DFT results

Crystal  Space group  Case  Method  Remark  Result  experimental value
WHfS2Se2  P3m1, trigonal  neutral S antisite on the Se site (next to 3 W), 24-atom cell  DFT (LDA)  -  electronic density of states near the Fermi level (within about 0.4 eV) 0.200 states/eV per atom  -
scandium zirconium silicide (ScZr3Si4)  Imm2, orthorhombic  -  DFT (LDA)  -  electronic density of states near the Fermi level (within about 0.2 eV) 0.452 states/eV per atom  -
In4Al2As5N  Cm, monoclinic  -  PET-MAD-S 1.6 (machine-learned potential)  -  E_form -0.39 eV/atom  -
intermetallic MgCuAl2  -  (001)-cut slab, about 11 Å thick, with Ga for the outermost Al  r²SCAN+D4  doubtful  electronic density of states near the Fermi level (within about 0.2 eV) 0.446 states/eV per atom  -
rhenium cobalt phosphide (ReCoP)  Pnma, orthorhombic  (010) surface, 5.7 Å film  DFT-PBE  -  surface energy σ 2.28 J m⁻²  -
4H-tin(IV) sulfide  P63mc, hexagonal  2D form, 2 layers  DFT (LDA)  -  computed smallest direct gap 1.519 eV  bulk SnS2 (CdI2 type, P-3m1): smallest direct gap = 2.88 eV (single crystal, forbidden direct transitions, optical absorption)
titanium tin selenide (TiSn2Se6)  R-3, rhombohedral  -  optB88-vdW  -  electronic density of states near the Fermi level (within about 0.4 eV) 0.466 states/eV per atom  -
ordered Ge0.75Si0.25(10-10)  P63mc, hexagonal  13.9 Å film, hydrogen-capped  DFT (r2SCAN)  -  VBM depth below vacuum 4.52 eV  -
Ba2HF3(11-20)  R3m, rhombohedral  4.4 Å film  PBE0@PBE  -  computed VBM–CBM gap 5.03 eV  -
Fe3C  R-3c  -  DFT (r2SCAN)  -  electronic density of states near the Fermi level (within about 0.4 eV) 0.576 states/eV per atom; spin polarisation near the Fermi level -51.75 %; highest spin moment of any atom 2.201 Bohr magnetons  -
manganese rhenium sulfide (MnReS4)  P-1, triclinic  2D form, 2 layers  PBE+D3(BJ)  doubtful  VBM depth below vacuum 5.66 eV  -
BiSbTe3  P2/m, monoclinic  -  DFT (LDA)  -  softest optical mode frequency at q = 0 (negative if unstable) 41.28 cm^-1  -
hafnium tin selenide (HfSnSe4)  P2/m, monoclinic  2D form, 1 layer  r²SCAN+D3(BJ)  -  WF 6.14 eV  -
ditantalum nitride(10-10)  P-3m1, trigonal  13.4 Å film  DFT-PBE  -  electronic density of states near the Fermi level (within about 0.2 eV) 0.571 states/eV per atom  -
titanium chromium carbide (TiCrC2)  R-3m, rhombohedral  (11-20) surface, 5.9 Å film  DFT (r2SCAN)  -  average nearest-neighbour interatomic distance 1.928 angstrom; extent of the slab's atomic coordinates along the surface normal 4.481 angstrom; minimum interatomic distance 1.833 angstrom  -
rhombohedral molybdenum disulphide  -  2D form, 4 layers  PBE+D3(BJ)  doubtful  VBM depth below vacuum 5.06 eV  MoS2 (2H monolayer, P63/mmc): ionisation energy = 6.02 eV (monolayer, UPS)
Cu3Al  Pmmm  -  DFT (r2SCAN)  -  unit-cell edge length a 2.742 angstrom; unit cell dimension b 3.353 angstrom; c 5.289 angstrom  -
yttrium aluminum nitride (YAlN2)  P3m1, trigonal  (11-20) surface, 6.9 Å film  DFT-PBEsol  -  surface energy σ 0.98 J m⁻²  -
intermetallic NaBi(101)  P4/mmm, tetragonal  14.1 Å film  DFT-PBE  -  surface energy σ 0.26 J m⁻²  -
intermetallic Cu5Al  P2/m, monoclinic  -  DFT-PBE  -  minimum interatomic distance 2.558 angstrom  -
cesium rubidium tin iodide (CsRbSnI6)  F-43m, cubic  -  DFT-PBEsol  doubtful: the cell and its end members may not have kept one structure  E_mix (ref. Cs2SnI6 and Rb2SnI6, both Fm-3m) 0.192 meV/atom  -
lithium aluminum gallium oxide (Li3Al2GaO6)  C2/m, monoclinic  (010) surface, 8.5 Å film  DFT-PBEsol  -  computed smallest direct gap 3.425 eV  -
ordered Si0.5Sn0.5  P3m1, trigonal  -  DFT (LDA)  -  electronic density of states near the Fermi level (within about 0.4 eV) 0.166 states/eV per atom  -
AgAuSSe(11-20)  R3m, rhombohedral  8.0 Å film  PW91  doubtful: it includes the strain energy of another functional's geometry  surface energy σ 0.09 J m⁻²  -